Computed values

ordered Cd<sub>0.5</sub>Zn<sub>0.5</sub>Se (P-4m2, no. 115) by PW91 → volume 26.6 Å³ per atom
4H-SiC (P63mc), -1% biaxial strain in the (11-20) plane by DFT-PBE → volume 10.4 Å³ per atom [experiment: unstrained SiC (R3m): volume 10.36 Å³/atom (diffraction)]
ordered PtGe<sub>0.25</sub>Si<sub>0.75</sub> (Pm, no. 6), biaxially strained by +0.5% in the (001) plane by PET-OMAD-S (machine-learned potential) → volume 15.3 Å³ per atom
ordered Ge<sub>0.5</sub>Si<sub>0.5</sub>O<sub>2</sub> (P-42<sub>1</sub>m, no. 113) by LAK → volume 8.6 Å³ per atom
TiNiGe (Pnma) by vdW-DF-cx → volume 13.8 Å³ per atom
Co<sub>2</sub>AlSi<sub>2</sub> (P-3m1, no. 164) by PW91 → volume 12.4 Å³ per atom
ordered AgInSe<sub>0.5</sub>Te<sub>1.5</sub> (C2, no. 5) by PET-MAD-S 1.6+D3(BJ) (machine-learned potential) → volume 31.8 Å³ per atom
Cd3B2Ge3C2 (P-6m2), at 3 GPa by DFT-PBEsol → volume 14.8 Å³ per atom
NaLaVO<sub>4</sub> (I4mm, no. 107) by SevenNet-l3i5 (machine-learned potential) → volume 13.1 Å³ per atom
ordered Mg<sub>0.5</sub>Zn<sub>0.5</sub>S (P-4m2, no. 115) by TPSS → volume 21.3 Å³ per atom
Li2SnWO6 (P4/m) by DFT-PBEsol → volume 11.2 Å³ per atom
Sn3Ge3As8 (R-3m), at 2 GPa by DFT-PBE → volume 24.6 Å³ per atom
ordered TiSi<sub>0.75</sub>Ge<sub>0.25</sub> (Fmmm, no. 69), [001] axis strained uniaxially by -2.4% by DFT-r2SCAN → volume 14.7 Å³ per atom
SnGeBi<sub>2</sub>Te<sub>5</sub> (R3m, no. 160) by rev-vdW-DF2 → volume 33.2 Å³ per atom
LaOs4Sb12 (Im-3) by PET-MAD-S 1.6 (machine-learned potential) → volume 24.1 Å³ per atom
Ag<sub>3</sub>SiP<sub>7</sub> (P2<sub>1</sub>/m, no. 11) by DFT (LDA) → volume 17.9 Å³ per atom
Ag<sub>2</sub>MnSiO<sub>4</sub> (P-3m1, no. 164), biaxially strained by +3% in the (0001) plane by PBE+D3(BJ) → volume 13.4 Å³ per atom
HfO<sub>2</sub> (P4<sub>2</sub>/nmc, no. 137), biaxially strained by +1% in the (001) plane by optB88-vdW → volume 11.2 Å³ per atom [experiment: unstrained HfO2 (P21/c): volume 11.53 Å³/atom (diffraction)]
VMoSe3Te (P3m1) by rev-vdW-DF2 → volume 21.4 Å³ per atom
α-Hg2MoO4 (C2/c), +0.8% uniaxial strain along [001] by r2SCAN+rVV10 → volume 16.1 Å³ per atom
BeHg<sub>3</sub>O<sub>4</sub> (I-42m, no. 121) by WC → volume 13.9 Å³ per atom
L21-TiNi<sub>2</sub>Al by SevenNet-l3i5 (machine-learned potential) → volume 12.7 Å³ per atom
ZrSnTe<sub>4</sub> (P3m1, no. 156), biaxially strained by -0.8% in the (0001) plane by PBE+D3(BJ) → volume 30.0 Å³ per atom
HfGeSi<sub>2</sub>O<sub>8</sub> (Pmmm, no. 47) by revTPSS → volume 9.6 Å³ per atom
As<sub>3</sub>N<sub>5</sub> (Imm2, no. 44), biaxially strained by -1.2% in the (100) plane by DFT-PBEsol → volume 11.1 Å³ per atom
Ge3Si5 (Cm), -1.5% biaxial strain in the (100) plane by PET-OMat-S (machine-learned potential) → volume 22.0 Å³ per atom
Ge7Si (Pmm2) by MS2 → volume 22.6 Å³ per atom
MnCoNi<sub>2</sub> (Pmmm, no. 47), [010] axis strained uniaxially by -0.75% by PET-OMat-S (machine-learned potential) → volume 11.4 Å³ per atom
Mg<sub>2</sub>Zn<sub>5</sub>O<sub>7</sub> (R3m, no. 160), P = 12 GPa by rigid-ion Morse (force field) → volume 11.0 Å³ per atom
HfTa4C2N3 (R3m), at 8 GPa by TPSS → volume 10.9 Å³ per atom
InSe (I4/mcm, no. 140) by PET-OMat-S (machine-learned potential) → volume 28.9 Å³ per atom
Sr<sub>2</sub>YCr<sub>3</sub>O<sub>8</sub> (P4/mmm, no. 123) by PBE+U → volume 12.8 Å³ per atom